Q: What does DFT (r2SCAN) give for AlB2-type niobium diboride [P6/mmm] (uniaxial [11-20] strain of +1%)?
A: The lowest optical phonon at the zone centre (negative if imaginary) is 413.9 cm⁻¹, the electron-phonon coupling constant λ is 0.820 and the electrons' mean free path at 300 K is 6.692 nm.
In experiments on unstrained NbB2 (P6/mmm), the electron–phonon coupling constant is 0.36 (polycrystal, by McMillan's formula, McMillan formula from calorimetric Tc and Debye temperature).

Q: What does PET-MAD-S 1.6 (machine-learned potential) give for KScTe2 [R-3m]?
A: The lowest optical phonon at the zone centre (negative if imaginary) is 99.36 cm⁻¹.